| formula | space group | system | theory | remark | result | experimental value |
|---|---|---|---|---|---|---|
| Pt6Cu5Sb | - | (001) film, about 12 Å thick (on the ordered crystal's own axes), with Au for the outermost Cu | vdW-DF-C09 | - | N(E) within ~0.2 eV of EF 0.466 states/eV per atom | - |
| Y5RhAu4 | P4/mmm | neutral Y-on-Au antisite (8-fold site), 40-atom cell | r2SCAN | - | mean outward relaxation of the nearest neighbours around the defect 0.150 Å; max. displacement of host atoms 0.394 Å | - |
| YH₂Cl | P6/mmm | - | PBEsol | - | bulk modulus K 59 GPa | - |
| bismuth selenobromide | - | selenium-site sulfur in a sheet, on 1 of 12 sublattice sites | r2SCAN | - | lattice parameter a 4.147 Å; thickness excluding van der Waals radii 3.478 Å; mean dopant-site bond length (CN = 3) 2.732 Å; change in the in-plane area per atom -0.333 % | - |
| La₅Rh₂Ge | Fmmm | germanium-site arsenic, on 1 of 4 sublattice sites | r2SCAN+SOC | doubtful: it includes the strain energy of another functional's geometry | substitution energy E_sub -1.14 eV | - |
| Sn₂SSe₃ | P2/m | ultrathin sheet, 1L | r2SCAN+D3(BJ) | doubtful | E_vac − E_CBM 5.30 eV | - |
| Cr₃Co | Cmcm | (001)-oriented surface, 6.0 Å thick | r2SCAN | doubtful | vacuum work function 4.75 eV | - |
| La₂Rh₄Ge₃Si | P4̄m2 | neutral germanium vacancy (5-fold site), 30-atom simulation cell, with respect to the elemental phases | r2SCAN | - | ΔEf 3.20 eV | - |
| La₂Cu₆P₃ | P6̄2m | (101̄0)-oriented surface, 6.2 Å thick | r2SCAN+SOC | doubtful: it includes the strain energy of another functional's geometry | surface formation energy 1.03 J m-2 | - |
| wurtz-stannite MgCu₂SiS₄ | - | magnesium-site iron, on 1 of 4 sublattice sites | LDA | - | total spin moment per cell 4 μB; maximum site-projected spin moment 2.986 μB | - |
| Cs2ThBr6 | Fm-3m | - | PBEsol | doubtful | electron band mass 8.46 m_e | - |
| HfTaNb | P3m1 | - | PBEsol | - | N(E) within ~0.2 eV of EF 1.295 states/eV per atom; ⟨vF⟩ 3.073 10⁵ m/s; Voigt–Reuss–Hill shear modulus 47.57 GPa; polycrystalline Young's modulus (Hill) 129.7 GPa; elastic modulus C11 224.9 GPa; elastic modulus C12 149.9 GPa | - |
| Hf3Zr2S5Se5 | Cm | sheet, 1 layer | LDA | - | computed Eg 0.64 eV | - |
| SrVZnF6 | P312 | (11-20) surface, 5.4 Å film | PET-OMat-S (machine-learned potential) | - | surface formation energy 0.54 J m-2 | - |
| Co₂PtNi₂ | C2/m | - | PET-OMat-S (machine-learned potential) | - | formation enthalpy -0.05 eV atom⁻¹ | - |
| Nb3SiN | Cmcm | (110) surface, 6.3 Å film | PBEsol | - | surface formation energy 2.64 J m-2 | - |
| TiMnPtAl | F4̄3m | - | PBEsol | doubtful: the gap is so narrow that the bands may be inverted | electron band mass 0.76 m_e | - |
| GaAl2As3 | Pmn21 | (100) surface, 10.0 Å film | optB86b-vdW | - | E_vac − E_CBM 4.50 eV | - |
| LiNbO3-type magnesium titanate | - | titanium-site vanadium, on 1 of 8 sublattice sites | r2SCAN | - | lattice parameter a 5.061 Å; lattice constant c 13.71 Å; mean dopant-site bond length (CN = 3) 1.841 Å; relative change in volume per atom -0.441 % | - |
| CsHSe | R3m | (11-20) surface, 14.0 Å film | HSE06 | - | computed Eg 3.66 eV | - |
| Mg₂NiCu | Fm3̄m | (110)-oriented surface, 8.7 Å thick | optPBE-vdW | - | N(E) within ~0.2 eV of EF 0.508 states/eV per atom | - |
| SrScPd₂Al | I4̄m2 | neutral palladium vacancy, 25-atom simulation cell, with respect to the elemental phases | HSE06 | doubtful: it includes the strain energy of another functional's geometry | ΔEf 2.48 eV | - |
| chalcopyrite MgSiAs2 | I-42d | Se substituting for Si, 1 in 8 | r2SCAN | - | substitution energy E_sub 2.26 eV | - |
| HfPd₄In₃ | I4/mmm | - | PBEsol | - | bulk modulus K 147 GPa | - |
| CeAgAs₂ | P4/nmm | - | PBEsol | - | lattice parameter a 4.034 Å; lattice constant c 9.972 Å; ρ 8.144 g/cm³; mean nearest-neighbour distance 2.829 Å; shortest interatomic distance 2.738 Å | a = 4.078, c = 10.526 Å (diffraction) |
| In5GaAs2Sb4 | Cm | Sn substituting for In (site 2 of 5), 1 in 15 | HSE06 | doubtful | substitution energy E_sub 0.82 eV | - |
| CuInSnTe2Se2 | P1 | - | HSE06 | - | Se–neighbour distance averaged over the 3 closest atoms 2.556 Å | - |
| CaTlTeI | R3m | ultrathin sheet, 2L | rVV10 | doubtful | E_vac − E_CBM 5.46 eV | - |
| Hf₂Se₃Te | Pm | neutral tellurium vacancy, 24-atom simulation cell | rev-vdW-DF2 | - | computed largest spacing between adjacent energy levels near the Fermi level 0.810 eV; computed ε(lowest unoccupied) − ε(highest occupied) 0.000 eV | - |
| MgHg₂ZnTe₄ | R3m | (112̄0)-oriented surface, 4.5 Å thick | HSE06 | - | E_vac − E_VBM 5.75 eV | - |
| Zr3S2Se4 | - | neutral Se vacancy (site 2 of 2) in a sheet, 27-atom cell, from the pure elements | HSE06 | doubtful: it includes the strain energy of another functional's geometry | ΔEf 3.20 eV | - |
| MgSbSe2I | C2/m | - | r2SCAN | - | harmonic mean of the directional hole effective masses 0.705 m_e | - |